Task: estimate the PBE0 result for half-Heusler ZrPdGe.
Answer: calculated direct band gap 2.352 eV

Task: estimate the Hartree-Fock result for Li3WO3F3 (R3).
Answer: calculated direct band gap 15.30 eV

Task: estimate the DD-r2SCANH result for tetragonal NaLi₂BrI₂ (I4/mmm) (at a pressure of 2 GPa).
Answer: calculated direct band gap 6.732 eV

Q: What does HSE06 give for orthorhombic Al₄GaSb₄As (Imm2)?
A: The calculated direct band gap is 1.281 eV and the harmonic mean of the directional hole effective masses is 0.190 mₑ.

Task: estimate the TASK result for KBSiS4 (I-4).
Answer: calculated direct band gap 4.621 eV

Task: estimate the evGW@r2SCAN result for tetragonal Sr₂IrH₅ (I4mm) (+3.6% uniaxial deformation along [001], cell otherwise fixed).
Answer: calculated direct band gap 1.974 eV

Q: What does PBEsol give for trigonal La₃YS₆ (P3m1) ((112̄0) biaxial strain, ε = -1%)?
A: The calculated direct band gap is 1.949 eV.

Q: What does HSE06 give for trigonal Be₂CdZn₃Se₆ (P3m1)?
A: The calculated direct band gap is 2.379 eV.

Task: estimate the rev-vdW-DF2 result for rhombohedral BN (+2% (0001) biaxial strain, out-of-plane dimension fixed).
Answer: calculated direct band gap 4.560 eV
Experiment gives BN (hexagonal (h-BN), P63/mmc) a smallest direct gap of 6.45 eV (film, doped, 300 K, photocurrent excitation spectroscopy).

Task: estimate the TASK result for ε-MoO₃ ((001) biaxial strain, ε = +1.5%).
Answer: calculated direct band gap 3.677 eV
Experimentally, MoO3 (orthorhombic alpha-MoO3, Pnma) has a smallest direct gap of 3.2 eV (nanostructure, diffuse reflectance spectroscopy).

Q: What does LAK give for orthorhombic K₅H₄Cl (Immm)?
A: The calculated direct band gap is 4.151 eV.

Q: What does MS0 give for rhombohedral GaAlSb₂ (R3m) ((0001) biaxial strain, ε = -1.2%)?
A: The calculated direct band gap is 0.622 eV.

Task: estimate the rev-vdW-DF2 result for monoclinic N₃SO₂F (Cc).
Answer: calculated direct band gap 4.571 eV

Task: estimate the HSE06 result for ZrPd2O6 (P-31m).
Answer: calculated direct band gap 2.752 eV

Task: estimate the rSCAN result for cubic Rb₃TeH (Pm3̄m).
Answer: calculated direct band gap 3.098 eV

Q: What does HSE06 give for rhombohedral MgBiO₃ (R3̄) (+2% (101̄0) biaxial strain, out-of-plane dimension fixed)?
A: The calculated direct band gap is 2.128 eV, the strain energy per atom is 10.24 meV atom⁻¹ and the average in-plane stress (tensile positive) is 5.873 GPa.